Task: estimate the MACE-MPA-0 (machine-learned potential) result for CrPt in P4/mmm (remark: not the ground state).
Answer: formation energy -0.2 eV per atom

Q: What does PBEsol give for NaCa$_{2}$InBr$_{6}$ in R3?
A: The formation energy is -1.8 eV per atom.

Experimentally, IrGe (Pnma) has a formation enthalpy of -66.21 kJ/mol (direct synthesis calorimetry).
Q: What does PBEsol give for IrGe in P4/nmm?
A: The formation energy is -0.1 eV per atom.

Q: What does r2SCAN give for In$_{2}$GaN$_{3}$ in P3m1?
A: The formation energy is -0.2 eV per atom.

Task: estimate the PBEsol result for Zr$_{2}$ZnAl in Pmmm.
Answer: formation energy -0.4 eV per atom

Q: What does r2SCAN+SOC give for V2TaC2 in C2/c?
A: The formation energy is -0.6 eV per atom.

Task: estimate the SCAN result for Y$_{3}$IrPd$_{2}$Al$_{3}$ in P$\bar{6}$2m (remark: doubtful: it includes the strain energy of another functional's geometry).
Answer: formation energy -1.0 eV per atom

Task: estimate the LAK result for CdZr$_{2}$N in R$\bar{3}$m (remark: doubtful: it includes the strain energy of another functional's geometry).
Answer: formation energy -1.0 eV per atom

Task: estimate the BLYP result for CrMo$_{2}$Ir$_{6}$Zn$_{3}$ in Cmmm (remark: doubtful: it includes the strain energy of another functional's geometry).
Answer: formation energy -0.2 eV per atom

Q: What does r2SCAN give for ScYAl$_{2}$N$_{4}$ in P2/m?
A: The formation energy is -1.6 eV per atom.

Task: estimate the RPA@r2SCAN result for Cu3Au-type TiIr$_{3}$.
Answer: formation energy -0.7 eV per atom

Q: What does rVV10 give for SnBi$_{2}$Se$_{2}$Te$_{2}$ in R3m?
A: The formation energy is -0.3 eV per atom.

Task: estimate the LAK result for Na$_{2}$CdCl$_{4}$ in Cmmm.
Answer: formation energy -1.9 eV per atom

Q: What does PBEsol give for GaGeSb in R$\bar{3}$m?
A: The formation energy is 0.0 eV per atom.

Task: estimate the RPA@r2SCAN result for BSiPN$_{4}$ in R3.
Answer: formation energy -0.8 eV per atom

Q: What does r2SCAN+D3(BJ) give for Ag$_{2}$HgSiO$_{4}$ in Pmn2$_{1}$ (remark: doubtful: it includes the strain energy of another functional's geometry)?
A: The formation energy is -1.3 eV per atom.